Simulation summary

When Ni (Fm-3m) is measured, the ordered moment is 0.62 μB (for Ni, neutron scattering). Within DFT (PBEsol), nickel (Ni) is found to have a DOS near EF (about ±0.2 eV) of 1.717 states/eV per atom, an average electron speed at the Fermi level of 2.781 10⁵ m/s, a degree of spin polarisation around EF of -79.17 % and a largest local magnetic moment (spin contribution) of 0.656 μ_B. Within DFT (PBEsol), ordered Mn3In0.5Ga0.5C (space group Fm-3m, cubic) (opposite spins on successive (111) layers) is found to have a DOS near EF (about ±0.2 eV) of 0.878 states/eV per atom, a largest local magnetic moment (spin contribution) of 1.611 μ_B and a total energy relative to the ferromagnetically initialized calculation of 11.72 meV per Mn atom.